Calculated properties

| Formula | Space group | Case | Theory | Volume [Å³ per atom] | measured |
|---|---|---|---|---|---|
| AlFe4VSi2 | R-3m | -0.75% (10-10) biaxial strain | HISS | 10.2 | - |
| PbB2HfSe6 | R-3 | - | HSE06 | 25.3 | - |
| RbIBrCl | R3m | - | WC | 34.5 | - |
| As | C2/m | - | rVV10 | 23.8 | As (R-3m): volume = 21.30 Å³/atom (4 K, diffraction) |
| CdZnMg4O6 | C2/m | - | r²SCAN+D3(BJ) | 9.9 | - |
| BiZr2Sb | R3m | -2.25% uniaxial deformation along [0001] | HISS | 25.1 | - |
| K2SrSnTe4 | I-42m | - | LDA | 33.2 | - |
| AlHg2AgTe4 | I-42m | external pressure of 6 GPa | PET-OMat-S (machine-learned potential) | 30.2 | - |
| WH | P63/mmc | -4.5% (0001) biaxial strain | LAK | 8.6 | - |
| Tl2MgO2 | R-3m | - | r²SCAN+D3(BJ) | 16.6 | - |
| BeRb2O2 | Ibam | - | AM05 | 17.9 | - |
| AlVTa | Imma | - | r²SCAN+SOC | 15.4 | - |
| YCaSbS | R3m | - | r2SCAN | 27.0 | - |
| ReCoB2 | Amm2 | - | HSEsol | 8.7 | - |
| SiGe | P-6m2 | external pressure of 6 GPa | GFN1-xTB (tight binding) | 21.7 | - |
| rock-salt InSe | Fm-3m | - | PBEsol+SOC | 24.5 | - |